Calculated properties

Fe4Ho4Si7 (I4/mmm)
functional: DFT (PBE)
a-axis lattice constant: 13.55 Å
c-axis length: 5.143 Å

MnNi2Si (Fm-3m)
functional: DFT (PBE)
total magnetic moment per atom: 0.94 μ_B/atom

Se4Te4VW3 (P3m1)
functional: rVV10
ΔEf: -0.25 eV atom⁻¹

WMoS3Se (P3m1), +1% biaxial strain in the (0001) plane, other dimensions held
functional: PBE+D3(BJ)
remark: without LO-TO splitting
maximum zone-center phonon frequency (no LO-TO splitting): 438 1/cm

CCr2Ga MAX phase, +3% axial strain in the [1-100] direction
functional: DFT (PBEsol)
average strain perpendicular to the loading direction: -0.684 %

MnCoPt3Pd3 (P-4m2), -1.2% uniaxial strain along [001]
functional: DFT (PBE)
volume per atom: 14.8 A^3/atom

MoTe8W3 (Pm)
functional: PBE+D3(BJ)
a-axis lattice constant: 6.274 Å
lattice parameter b: 3.481 Å
c-axis length: 13.41 Å
ρ: 9.458 g/cm3
average nearest-neighbor distance: 2.736 Å
conventional unit-cell parameter β: 90.05 degrees

LaO3Sc (P3m1)
functional: PW91
calculated band gap Eg: 3.64 eV
measured: LaO3Sc (Pnma): band gap = 6.0 eV (onset of optical conductivity)

pyrophanite (MnO3Ti) (R-3), biaxially strained by -1.5% in the (0001) plane
functional: PET-OMat-S (machine-learned potential)
volume per atom: 11.1 A^3/atom
measured: unstrained MnO3Ti (R-3): volume = 10.89 Å³/atom (diffraction)

fluorite-type CoSi2 (Fm-3m), +2% strain along [111], no Poisson relaxation
functional: SevenNet-0 (machine-learned potential)
strain energy Es: 2.716 meV per atom
longitudinal stress in uniaxial tension (+) or compression (−): 3.422 GPa

LaSb2Te2Y (P4mm)
functional: DFT (PBE)
remark: doubtful
D(E) averaged from about 0.2 eV below to about 0.2 eV above EF: 0.149 states/eV per atom

ScInTiSiO7 (P1), on the lattice of ScInGeSiO7
functional: DFT (PBEsol)
average nearest-neighbor distance: 1.773 Å
⟨dNN⟩ (Ti site, 4-fold coordination): 1.812 Å

SnTaTe4, 2D sheet, in-plane strain: +2%, biaxial
functional: DFT (PBEsol)
remark: without LO-TO splitting
maximum zone-center phonon frequency (no LO-TO splitting): 173 1/cm

Al2Ga3InN6 (P3m1), biaxially strained by -1.2% in the (0001) plane
functional: DFT (PBE)
volume per atom: 11.8 A^3/atom

GeN2Sn (Ima2), biaxially strained by -2.25% in the (001) plane
functional: DFT (r2SCAN)
reciprocal of the direction-averaged inverse hole effective mass: 0.562 mₑ
strain energy Es: 12.16 meV per atom
half-trace of the in-plane stress tensor (compression negative): -6.160 GPa

AsClGa2 (Pmn2_1), biaxially strained by +2% in the (001) plane
functional: PET-MAD-S 1.6 (machine-learned potential)
lowest Γ-point phonon frequency excluding acoustic modes (imaginary reported as negative): 44.38 1/cm